DFT results

Task: estimate the vdW-DF3-opt1 result for antiperovskite Ti3InN ((001) plane strained biaxially by +1%).
Answer: lowest optical-branch frequency at the BZ center (negative for an imaginary mode) 161.5 cm^-1

Q: What does DFT (r2SCAN) give for trigonal Ga3BN2P2 (P3m1)?
A: The volume per atom is 13.6 Å³/atom.

Q: What does DFT-LDA give for Cu2NiCo (P4/mmm)?
A: The formation energy per atom is 0.16 eV per atom.

Task: estimate the hybrid DFT (HSE06) result for trigonal MgLaPt2Al2 (P-3m1).
Answer: calculated energy gap 0.00 eV

Task: estimate the HLE16 result for monoclinic Sc2TiSnO7 (Cm).
Answer: calculated lowest direct band-gap energy E_dir 4.044 eV

Q: What does HSE06+BSE give for rhombohedral ScGaZnO4 (R3m)?
A: The binding energy of the lowest zero-momentum exciton is 0.441 eV, the E_X (lowest bright state) is 3.774 eV and the refractive index at 589 nm including excitonic effects is 2.014.

Task: estimate the hybrid DFT (HSE06) result for cubic Al3InSe4 (Pm-3m) (uniaxially strained by +1.6% along [110]).
Answer: calculated energy gap 0.00 eV

Q: What does DFT (PBEsol) give for tetragonal LaPtGe2Al (I4mm) (at the lattice parameters of LaPtGe2Si)?
A: The lowest optical-branch frequency at the BZ center (negative for an imaginary mode) is 77.48 cm^-1.

Task: estimate the vdW-DF result for In3GaN2As2 (P3m1).
Answer: volume per atom 22.5 Å³/atom

Task: estimate the hybrid DFT (HSE06) result for tetragonal Pb5Se4Te (I4/mmm).
Answer: formation energy per atom -0.56 eV per atom

Q: What does DFT (PBEsol) give for cubic Rb2HgTe (Fm-3m) (at the lattice parameters of K2HgTe)?
A: The calculated lowest direct band-gap energy E_dir is 2.058 eV.

Q: What does HSE06+BSE give for MgVO3 (Cmcm) (-1% uniaxial strain along [001])?
A: The binding energy of the lowest zero-momentum exciton is 3.321 eV and the E_X (lowest bright state) is 2.885 eV.

Task: estimate the PET-OMAD-S (machine-learned potential) result for tetragonal Al2CO (P-4m2).
Answer: C44 112.1 GPa, isotropic Poisson ratio (VRH) 0.299, longitudinal acoustic velocity (polycrystalline average) 8.536 km s⁻¹, speed of sound (shear waves, polycrystal) 4.570 km s⁻¹ and θ_D from the mean sound velocity 682.2 K

Q: What does DFT (PBEsol) give for orthorhombic K2Li4BiSb (Pmm2) (uniaxially strained by -0.75% along [001])?
A: The calculated energy gap is 0.59 eV.

Measurements on ThOF2 (phase not stated) find a formation enthalpy of -1665.2 kJ/mol (298 K).
Q: What does hybrid DFT (HSE06) give for ThOF2 (Pmmn)?
A: The formation energy per atom is -4.06 eV per atom.

Q: What does DFT (r2SCAN) give for tetragonal NbRhAu (I4mm)?
A: The average DOS within approximately ±0.2 eV of the Fermi level is 0.583 states/eV per atom, the average Fermi velocity is 3.804 10⁵ m/s, the free-carrier plasma energy averaged over all directions is 4.162 eV, the ħω_p,ab is 4.301 eV, the ħω_p,c is 3.870 eV and the ρ_0λ averaged over transport directions is 13.30 10⁻¹⁶ Ω m².

Experimentally, NbNi3 (Pmmn) has a volume of 12.32 Å³/atom (diffraction).
Task: estimate the hybrid DFT (HSE06) result for D0a NbNi3.
Answer: volume per atom 11.9 Å³/atom

In experiments on SnS2 (P-3m1), the thermal conductivity is 3.45 W/(m K) (nanostructure, 16 nm, in the basal plane, 295 K, microfabricated thermoelectric measurement platform).
Q: What does rev-vdW-DF2 give for 2H-SnS2 ((0001) plane strained biaxially by -3%)?
A: The lowest optical-branch frequency at the BZ center (negative for an imaginary mode) is 201.6 cm^-1, the lattice thermal conductivity at room temperature, averaged over x, y and z is 13.00 W/(m K), the phonon thermal conductivity κ_ph in the plane normal to c at room temperature is 18.44 W/(m K), the κ_L,c(300 K) is 2.122 W/(m K) and the mean phonon thermal conductivity κ_ph at room temperature, excluding phonon-isotope scattering is 13.40 W/(m K).

Q: What does LAK give for orthorhombic WMoCo2 (Cmmm)?
A: The volume per atom is 13.3 Å³/atom.

Q: What does DFT (PBEsol) give for triclinic SrYF5 (P-1)?
A: The calculated lowest direct band-gap energy E_dir is 5.787 eV.

Q: What does hybrid DFT (HSE06) give for rhombohedral CaSb2SnO6 (R3)?
A: The calculated energy gap is 4.35 eV.

Q: What does PBEsol+DMFT give for orthorhombic VRuPtAu (Pmmm) ((100) plane strained biaxially by -1.5%)?
A: The largest long-lived d-shell local moment in the paramagnetic state is 0.739 μB, the largest unscreened (instantaneous) d-shell local moment is 2.003 μB and the mass enhancement factor is 1.541.

Q: What does DFT (PBEsol) give for tetragonal SnSi6C7 (I-4m2) (remark: doubtful)?
A: The electron effective mass is 0.35 m_e.

Q: What does hybrid DFT (HSE06) give for hexagonal Hf4GaPC2 (P-6m2)?
A: The C33 is 304.9 GPa, the C44 is 134.2 GPa, the isotropic Poisson ratio (VRH) is 0.204, the longitudinal acoustic velocity (polycrystalline average) is 5.448 km s⁻¹, the speed of sound (shear waves, polycrystal) is 3.322 km s⁻¹ and the θ_D from the mean sound velocity is 435.9 K.

Task: estimate the DFT-LDA result for orthorhombic ScBiO4 (Cmmm) (remark: doubtful: the gap is so narrow that the bands may be inverted).
Answer: electron effective mass 0.21 m_e

Q: What does SCAN+rVV10 give for rhombohedral YScAs2 (R-3m)?
A: The formation energy per atom is -1.65 eV per atom.

Q: What does DFT (PBEsol) give for CaLa2HfO6 (R3)?
A: The C13 is 65.74 GPa, the C33 is 125.1 GPa, the C44 is 56.24 GPa, the isotropic Poisson ratio (VRH) is 0.285, the longitudinal acoustic velocity (polycrystalline average) is 5.309 km s⁻¹ and the speed of sound (shear waves, polycrystal) is 2.909 km s⁻¹.

Task: estimate the optB88-vdW result for hexagonal MgTi5 (P-6m2) (at 10 GPa).
Answer: average DOS within approximately ±0.2 eV of the Fermi level 1.002 states/eV per atom

Q: What does PET-OMat-S (machine-learned potential) give for Zr3MnO (Pm-3m)?
A: The bulk modulus K is 125 GPa.

Q: What does N12 give for monoclinic Ba2MgIn3 (Cm)?
A: The calculated energy gap is 0.00 eV.

Task: estimate the DFT (PBEsol) result for SrRuO3 (I4/mcm) (-0.5% biaxial strain in the (110) plane).
Answer: lowest optical-branch frequency at the BZ center (negative for an imaginary mode) -71.27 cm^-1

Q: What does rVV10 give for trigonal MgZn7O8 (P3m1) ((0001) plane strained biaxially by -3%)?
A: The calculated energy gap is 0.92 eV.